Computed values

| Crystal | Symmetry | Functional | Remark | Result | experimental value |
|---|---|---|---|---|---|
| InScTe3 | R3m | r²SCAN | - | bulk modulus K 23 GPa | - |
| WC-type vanadium nitride (10-11) surface | - | r²SCAN | - | surface energy per unit area 3.28 J m⁻² | - |
| Ge2Te3 | C2/m | r²SCAN | - | theoretical min. direct gap 1.27 eV | - |
| ZnCdTe2 (110) surface | I-42d | r²SCAN | - | ionisation energy 5.48 eV | - |
| Ga3Ni4Si | R3 | r²SCAN | - | net magnetic moment μ 0.00 Bohr magnetons per atom | - |
| FeCa2O4 | Cmce | r²SCAN | the magnetic order is undecided | maximum on-site magnetic moment 3.04 Bohr magnetons; saturation magnetization 0.53 T; absolute DOS spin polarization at EF 32 %; energy gain of the FM state over the most stable alternative spin configuration 1 meV per magnetic atom | - |
| NbTaB | Cmcm | r2SCAN+rVV10 | - | rigidity modulus 146 GPa; tensile modulus 364 GPa | - |
| calcium ferrite-type CaAl2O4 | Pnma | HSE | - | volume 9.4 Å3/atom | CaAl2O4 (P21/c): volume 12.76 Å³/atom (diffraction) |
| Ga6PdBa (111) surface | P4/mmm | r²SCAN | - | vacuum work function 3.67 eV | - |
| Cu2BaTe2 | Pnma | r2SCAN+rVV10 | - | E_form -0.87 eV per atom | - |
| In2Cs4S5 | P-1 | AMSET (on r2SCAN's bands) | - | photodiode electron mobility μn 15.9 cm2/V·s; μp in the photodiode 0.2 cm2/V·s | - |
| MgTaN2 | R-3m | r2SCAN, from the Fermi surface | - | mean plasma energy ħω_p 5.66 eV | - |
| Bi2PbTe4 | R-3m | r2SCAN+rVV10 | - | a-axis lattice thermal conductivity at room temperature (r2SCAN, phonon BTE) 1.54 W/mK; κL along b at room temperature (r2SCAN, phonon BTE) 1.54 W/mK; κph ∥ c (300 K, BTE, r2SCAN) 0.74 W/mK; thermal-conductivity-weighted median phonon mean free path at room temperature from r2SCAN BTE calculations 20.2 nm; average lattice thermal conductivity κL at room temperature without isotope scattering (Boltzmann transport equation, r2SCAN) 1.28 W/mK; τ_4ph⁻¹/τ_tot⁻¹ for heat-carrying modes (r2SCAN-BTE, T = 300 K) 10.0 % | - |
| BeZnTe2 (110) surface | I-42d | r2SCAN+rVV10 | - | surface energy per unit area 0.50 J m⁻² | - |
| SnMnF6 | R-3 | r2SCAN with the gap of HSE06, with independent particles | - | extinction coefficient k of the film at 365 nm 0.00; film RI at 365 nm 1.51 | - |
| ZrAsTe | Immm | r2SCAN+rVV10 | - | volume 23.8 Å3/atom | - |